DFT results

orthorhombic Zn₂(TeO₃)Cl₂ (space group Pccn) / r2SCAN+rVV10 / volume 19 Å^3/atom; vs experiment: volume = 19.34 Å³/atom (123 K, diffraction)